Bi5GeS4 [I4/m] by SevenNet-l3i5 (machine-learned potential) -> stiffness matrix element C44 1.38 GPa, Poisson's ratio (Hill) 0.422
NpAlGa [P3m1] by DFT-PBEsol -> computed electronic band gap 0.00 eV
ZrTaMo6 [Amm2] by r²SCAN+SOC -> computed electronic band gap 0.00 eV
HgCdTe2 [P63mc] by PBE0 -> computed electronic band gap 1.24 eV
C7H4BrNO [P21], at 4 GPa by r²SCAN+D3(BJ) -> average volume per atom 9.6 Å^3/atom [observed: C7H4BrNO (P21) at ambient pressure: volume 11.71 Å³/atom (100 K, diffraction)]
LiPtNiGa [F-43m] by DFT (r2SCAN) -> electronic density of states near the Fermi level (within about 0.2 eV) 0.442 states/eV per atom, mean Fermi velocity ⟨vF⟩ 5.342 10⁵ m/s
SrScAgTe3 [Cmcm] by DFT (r2SCAN) -> average volume per atom 29.5 Å^3/atom
MnFeB8 [P2/m] by HSEsol -> computed electronic band gap 0.00 eV
ordered GaTe0.5S0.5 [P4/mmm] by DFT-PBEsol -> enthalpy of formation -0.25 eV per atom
ordered Al0.5Ga0.5N [P3m1], P3m1-ordered, unlike-pair fraction 12% by WC (remark: doubtful: it includes the strain energy of another functional's geometry) -> enthalpy of formation -0.98 eV per atom
Li2CaNb2O7 [I4/mmm] by DFT (LDA) (remark: doubtful: it includes the strain energy of another functional's geometry) -> enthalpy of formation -3.00 eV per atom
Si7Ge2Sn5 [R3m], at 2 GPa by SOGGA11 -> computed electronic band gap 0.00 eV
Pt2PbSi2 [P63/mmc] by r²SCAN+SOC -> average volume per atom 18.5 Å^3/atom
CsPF4 [C2] by DFT-PBEsol -> enthalpy of formation -2.51 eV per atom
TaNbBiO7F [Amm2] by rMS-RPBEl -> enthalpy of formation -1.92 eV per atom
W6CoPtNi4 [Amm2], (100)-plane biaxial strain: -4.5% by SevenNet-0 (machine-learned potential) -> average volume per atom 13.4 Å^3/atom
YPd2Al3 [P6/mmm] by DFT-PBEsol -> electronic density of states near the Fermi level (within about 0.2 eV) 0.422 states/eV per atom, Voigt–Reuss–Hill shear modulus 70.14 GPa, VRH-averaged elastic modulus E 177.0 GPa, stiffness matrix element C11 201.4 GPa, stiffness matrix element C12 70.50 GPa, stiffness matrix element C13 80.58 GPa
SrTa2Sb2O11 [Cm] by DFT (r2SCAN) -> CBM effective mass 0.52 m_0
tantalum [Im-3m] by BEEF-vdW -> compression modulus 197 GPa [observed: bulk modulus 193 GPa]
BiVCl6 [R-3] by DFT (r2SCAN) -> enthalpy of formation -1.32 eV per atom
CoGe2F6 [P-1] by rev-vdW-DF2 -> magnetic moment 0.33 Bohr magnetons per atom
Co2Pt2NiAl5 [Amm2], under uniaxial strain of +1.2% in the [010] direction by hybrid DFT (HSE06) -> computed electronic band gap 0.00 eV
Sr2PdH4 [I4/mmm], on the lattice of Ca2PdH4 by DFT (r2SCAN) -> compression modulus 83 GPa
Sr4Pd8Bi3Sb [Fmm2], +3% biaxial strain in the (010) plane by hybrid DFT (HSE06) -> computed electronic band gap 0.00 eV